InF3 in Pm-3m / DFT-PBE / Hill-averaged shear modulus G<sub>H</sub>: 34.52 GPa / Young's modulus (Voigt–Reuss–Hill average): 91.36 GPa / C<sub>11</sub>: 214.2 GPa / C<sub>12</sub>: 22.18 GPa / C<sub>44</sub>: 14.49 GPa
LaTaO4 in P21 / DFT-PBEsol / Hill-averaged shear modulus G<sub>H</sub>: 63.03 GPa / Young's modulus (Voigt–Reuss–Hill average): 167.4 GPa / ν (Hill average): 0.328 / longitudinal sound velocity v<sub>l</sub> (polycrystalline): 5.377 km s⁻¹ / isotropic aggregate V<sub>S</sub>: 2.719 km s⁻¹
LaSc<sub>3</sub>N<sub>4</sub> in Cmmm / DFT-PBE (remark: doubtful) / Hill-averaged shear modulus G<sub>H</sub>: 107.7 GPa / Young's modulus (Voigt–Reuss–Hill average): 265.9 GPa / ν (Hill average): 0.234 / longitudinal sound velocity v<sub>l</sub> (polycrystalline): 7.772 km s⁻¹ / isotropic aggregate V<sub>S</sub>: 4.577 km s⁻¹ / Debye temperature from elastic constants: 637.1 K
Sc2InN3 in P-3m1 / PW91 / Hill-averaged shear modulus G<sub>H</sub>: 112.8 GPa / Young's modulus (Voigt–Reuss–Hill average): 280.4 GPa / C<sub>11</sub>: 369.5 GPa / C<sub>12</sub>: 100.9 GPa / C<sub>13</sub>: 84.62 GPa
MoSSe in P3m1 / optB88-vdW / Hill-averaged shear modulus G<sub>H</sub>: 29.75 GPa / Young's modulus (Voigt–Reuss–Hill average): 73.68 GPa / C<sub>11</sub>: 146.5 GPa / C<sub>12</sub>: 6.10 GPa / C<sub>13</sub>: 28.30 GPa / C<sub>33</sub>: 47.61 GPa
Na2NiO2 in I4/mmm / MACE-MPA-0 (machine-learned potential) (remark: not the ground state) / Hill-averaged shear modulus G<sub>H</sub>: 24.38 GPa / Young's modulus (Voigt–Reuss–Hill average): 61.04 GPa / C<sub>11</sub>: 67.77 GPa / C<sub>12</sub>: 23.83 GPa / C<sub>13</sub>: 21.46 GPa / C<sub>33</sub>: 106.2 GPa
MnCoPd in I4mm / MACE-MPA-0 (machine-learned potential) (remark: doubtful: it relaxed to a cell whose proportions differ from the given one's by over 8%) / Hill-averaged shear modulus G<sub>H</sub>: 49.46 GPa / Young's modulus (Voigt–Reuss–Hill average): 131.7 GPa / C<sub>11</sub>: 207.9 GPa / C<sub>12</sub>: 52.83 GPa / C<sub>13</sub>: 125.2 GPa / C<sub>33</sub>: 149.3 GPa
AlSb in F-43m / DFT-r2SCAN / Hill-averaged shear modulus G<sub>H</sub>: 32.33 GPa / Young's modulus (Voigt–Reuss–Hill average): 81.27 GPa / C<sub>11</sub>: 85.90 GPa / C<sub>12</sub>: 40.61 GPa / C<sub>44</sub>: 41.05 GPa; vs lab value: shear modulus 31.9 GPa, Young's modulus 83 GPa (polycrystal, 298 K), C11 89.39 GPa (sphalerite, 300 K, ultrasonic wave propagation), C12 44.2 GPa (ZnS type, single crystal, adiabatic), C44 40.76 GPa